First-principles data

DD-r2SCANH run on CsMg2GaSe4 (I-42m, tetragonal) finished: calculated bandgap = 2.92 eV
PBEsol run on CdHg2Zn2Te5 (R3m) finished: calculated bandgap = 0.00 eV
optB88-vdW run on B20 PtAl (P2_13, cubic), applied [110]–[001] shear of +2.25% finished: calculated bandgap = 0.00 eV; vs measured: unstrained PtAl (cubic chiral B20 (FeSi type), P213): band gap = 0 eV (metallic, no gap)
HSE06+D3(BJ) run on In2BiSbS2 (Cm), -3% uniaxial strain along [010], other dimensions held finished: calculated bandgap = 1.08 eV
HISS+SOC run on Ta2GaC MAX phase, ε_biax = -1.2% in the (0001) plane finished: calculated bandgap = 0.00 eV
HISS run on RbK4AuAs2 (R-3m, rhombohedral), keeping the RbK4AuSb2 lattice finished: calculated bandgap = 1.02 eV
GW (G0W0 from HSE06) run on Ga4BAs3Sb2 (Cm) finished: calculated bandgap = 1.10 eV
HSE06 run on zinc-blende BeSe (F-43m, cubic), ε_biax = +0.8% in the (110) plane finished: calculated bandgap = 3.49 eV; vs measured: unstrained BeSe (F-43m): band gap = 4.0 eV
HSE06 run on SrO2 (C2/c, monoclinic), ε_biax = -2.25% in the (001) plane finished: calculated bandgap = 4.97 eV
HSE06 run on Cs3TlF4 (R3m, rhombohedral), ε_biax = +2% in the (0001) plane, all other strains zero finished: calculated bandgap = 5.17 eV
GW (G0W0 from r2SCAN) run on wurtzite BeTe (P63mc) finished: calculated bandgap = 3.26 eV; vs measured: BeTe (zinc blende, F-43m): band gap = 2.8 eV (300 K, indirect, optical reflection)
r2SCAN+D3(BJ)-ATM run on Li3Au (Fm-3m, cubic) finished: calculated bandgap = 0.00 eV
HSEsol run on Mg2HgZn2S5 (R3m, rhombohedral), keeping the Mg2HgZn2Se5 lattice finished: calculated bandgap = 1.61 eV
HSE06 run on CdHgC4N4Se2S2 (C2, monoclinic) finished: calculated bandgap = 3.39 eV
HSE06 run on HfTaNi6 (P-6m2, hexagonal) finished: calculated bandgap = 0.00 eV
PBEsol run on Ca2Ge3 (C2/m, monoclinic) finished: calculated bandgap = 0.00 eV
HSE06 run on SrSiF6 (Fm-3m, cubic) finished: calculated bandgap = 9.32 eV
sX-LDA run on NaGeO6I (P312), -3% biaxial strain in the (0001) plane finished: calculated bandgap = 5.90 eV
PBEsol run on Sr2NH (P-3m1, trigonal), keeping the Ba2NH lattice finished: calculated bandgap = 1.59 eV
HSE06 run on HfTiVN3 (P3m1), -0.8% biaxial strain in the (0001) plane finished: calculated bandgap = 0.00 eV
v2-sregTM run on A15 Cr3Ge finished: calculated bandgap = 0.00 eV; vs measured: band gap = 0 eV (A15, a metal, no gap)
HSE06 run on HfAgNiAl (P6_3mc, hexagonal) finished: calculated bandgap = 0.00 eV
LDA run on ScAsO3 (R3m, rhombohedral) finished: calculated bandgap = 3.90 eV
PBEsol run on Ba3B2Sn3O12 (P-62m, hexagonal), keeping the Ba3B2Ti3O12 lattice finished: calculated bandgap = 3.55 eV